DFT results

1. antiperovskite BiCa3N, 1 GPa: DFT-PBEsol a-axis length 4.817 Å, crystal density 5.100 g/cm³, mean nearest-neighbour distance 2.608 Å, shortest N–X distance (X in the first shell) 2.408 Å, longest N–X distance (X = first-shell neighbor) 2.408 Å, relative volume change -1.630 %; vs experimental value: BiCa3N (Pm-3m) at ambient pressure: a = 4.888 Å (powder X-ray diffraction)